[rev-vdW-DF2] RbSnF3 (space group P21/m): volume = 21.9 Å³ per atom [observed: RbSnF3 (P21/c): volume 20.64 Å³/atom (296 K, diffraction)]
[r2SCAN meta-GGA] Sr2LaOsO6 (space group P2_1): volume = 14.7 Å³ per atom
[HSE06+D3] CuSbTeSe (space group P3m1): volume = 24.8 Å³ per atom
[r2SCAN meta-GGA] Mn2IrGe (space group P4/mmm): volume = 14.1 Å³ per atom
[r2SCAN meta-GGA] LaScF6 (space group Fm-3m): volume = 20.6 Å³ per atom
[r2SCAN meta-GGA] Mn3Ir5P (space group P4/nmm): volume = 13.8 Å³ per atom
[r²SCAN+rVV10] H2Br3 (space group P-1): volume = 24.0 Å³ per atom
[r2SCAN meta-GGA] monoclinic NiCo2Se4 (space group C2/m): volume = 16.7 Å³ per atom
[r²SCAN+rVV10] MoS2 (molybdenum disulfide) (space group R-3m): volume = 19.0 Å³ per atom [observed: MoS2 (R3m): volume 17.73 Å³/atom (diffraction)]
[r2SCAN meta-GGA] Zr6CoPd2 (space group I4/mcm): volume = 19.6 Å³ per atom
[r2SCAN meta-GGA] Sm3Bi (space group Pm-3m): volume = 29.9 Å³ per atom
[DFT (PBE)] Li2SrTe2 (space group P-3m1): volume = 29.1 Å³ per atom
[r²SCAN+rVV10] PtSi2As2 (space group P2_1/c): volume = 18.2 Å³ per atom
[DFT (PBE)] PbAl2O4 (lead aluminate) (space group Ama2): volume = 14.6 Å³ per atom [observed: volume 14.14 Å³/atom (diffraction)]
[r²SCAN+rVV10] full-Heusler Rh2MnGe: volume = 13.6 Å³ per atom
[r2SCAN meta-GGA] Ag3O2 (space group Immm): volume = 14.2 Å³ per atom
[r2SCAN meta-GGA] Al2Sb4O13 (space group C2/m): volume = 12.5 Å³ per atom
[r2SCAN meta-GGA] LuCuIn (space group P-62m): volume = 19.8 Å³ per atom
[r2SCAN meta-GGA] Rb2Zr4O9 (space group R-3m): volume = 15.5 Å³ per atom
[DFT (PBEsol)] Tl2HgBr4 (space group Pbam): volume = 32.6 Å³ per atom
[r2SCAN meta-GGA] CeIrSi (space group Pnma): volume = 18.9 Å³ per atom [observed: CeIrSi (P213): volume 20.75 Å³/atom (diffraction)]
[DFT (PBE)] YSb (yttrium antimonide) (space group P6_3/mmc), nonmagnetic calculation: volume = 30.8 Å³ per atom [observed: YSb (Fm-3m): volume 29.28 Å³/atom (diffraction)]
[DFT (PBE)] Dy2NiB6 (space group P4/mbm): volume = 10.7 Å³ per atom
[DFT (PBE)] La2CI2 (space group P-3m1): volume = 34.9 Å³ per atom